Simulation summary

At the r2SCANh level, half-Heusler HfCoSb in F-43m shows a formation enthalpy of -0.66 eV per atom.
Measurements on CuInTe2 (I-42d) find a formation enthalpy of -107.1 kJ/mol. At the revTPSS level, chalcopyrite copper indium telluride shows a formation enthalpy of -0.16 eV per atom.
Experiment gives K3AlF6 (I41/a) a formation enthalpy of -3330 kJ/mol (298 K, thermochemical tables). At the rVV10 level, β-K3AlF6 in I4/m shows a formation enthalpy of -3.33 eV per atom.
According to HSE, aluminate sodalite Ca₄Al₆WO₁₆ in I-43m has a formation enthalpy of -3.03 eV per atom.
Experiment gives LaAl2 (Fd-3m) a formation enthalpy of -36 kcal/mol, or -0.52 eV/atom (298 K). According to BEEF-vdW, cubic Laves phase LaAl2 in Fd-3m has a formation enthalpy of -0.50 eV per atom.
When Tl2SeO4 (Pnma) is measured, the formation enthalpy is -151 kcal/mol (298 K). At the HSE06+D3 level, orthorhombic thallium(I) selenate (Tl₂SeO₄) in Pnma (remark: D3 may have made this false) shows a formation enthalpy of -0.89 eV per atom.
Experimentally, MnMoO4 (C2/m) has a formation enthalpy of -284.8 kcal/mol (298 K, solution calorimetry). According to r2SCAN0, wolframite-type manganese molybdate has a formation enthalpy of -2.17 eV per atom.
At the HSE level, cubic rubidium hexabromostannate shows a formation enthalpy of -1.33 eV per atom.
As measured, GeP (C2/m) has a formation enthalpy of -21 kJ/mol (298.15 K). According to DFT-LDA, monoclinic GeP in C2/m has a formation enthalpy of -0.02 eV per atom.
In the lab, CeSn3 (Pm-3m) shows a formation enthalpy of -234.4 kJ/mol, or -0.6073 eV/atom (powder, direct calorimetry). According to vdW-DF2, CeSn3 in Pm-3m has a formation enthalpy of -0.38 eV per atom.
At the GGA-PBEsol level, Ni3V2O8 in Cmce shows a formation enthalpy of -1.63 eV per atom.
Measurements on CaB6 (Pm-3m) find a formation enthalpy of -28.6 kcal/mol (298 K). According to AM05, cubic calcium hexaboride (CaB₆) in Pm-3m has a formation enthalpy of -0.38 eV per atom.
Experiment gives PbMoO4 (I41/a) a formation enthalpy of -1051.9 kJ/mol (wulfenite, 298.15 K). At the r2SCANh level, scheelite-type lead(II) molybdate shows a formation enthalpy of -1.94 eV per atom.
At the revPBE level, KIn(TeO3)2 in Pnma shows a formation enthalpy of -1.21 eV per atom.
At the BLYP level, 3R-LaCuO₂ shows a formation enthalpy of -2.52 eV per atom.
Measurements on AlO(OH) (boehmite, Cmcm) find a formation enthalpy of -985.3 kJ/mol, or -2.553 eV/atom (298 K). At the GGA-PBE level, δ-aluminum oxide hydroxide in Pmn2₁ shows a formation enthalpy of -2.24 eV per atom.
In the lab, WSi2 (I4/mmm) shows a formation enthalpy of -22.168 kcal/mol (298 K). According to GGA-PBEsol, tetragonal tungsten disilicide in I4/mmm has a formation enthalpy of -0.45 eV per atom.
Measurements on CaTiSiO5 (sphene) find a formation enthalpy of -2603 kJ/mol (298.15 K). According to r2SCAN+D3, monoclinic calcium titanium silicate (CaTiSiO₅) in C2/c has a formation enthalpy of -3.36 eV per atom.
In the lab, Co2FeSi (Fm-3m) shows a formation enthalpy of -154 kJ/mol (powder, 298 K, high-temperature direct synthesis calorimetry). At the vdW-DF3-opt2 level, Co2FeSi in Fm-3m shows a formation enthalpy of -0.34 eV per atom.
At the HSE06+D3 level, CsDyZnTe3 in Cmcm shows a formation enthalpy of -1.28 eV per atom.
As measured, La3Se4 (I-43d) has a formation enthalpy of -1340 kJ/mol, or -1.984 eV/atom (298 K). At the AM05 level, La3Se4 in I-43d shows a formation enthalpy of -2.02 eV per atom.
When TiPd3 (P63/mmc) is measured, the formation enthalpy is -260 kJ/mol (powder, direct synthesis calorimetry). According to BLYP, Ni3Ti-type TiPd₃ has a formation enthalpy of -0.62 eV per atom.
Experimentally, CrCl2 (Pnnm) has a formation enthalpy of -94.5 kcal/mol, or -1.37 eV/atom (orthorhombic, 298 K). At the GGA-PBE level, CrCl2 in Pnnm shows a formation enthalpy of -0.98 eV per atom.
As measured, TlI (Cmcm) has a formation enthalpy of -124 kJ/mol. At the r2SCAN0 level, CsCl-type thallous iodide shows a formation enthalpy of -0.80 eV per atom.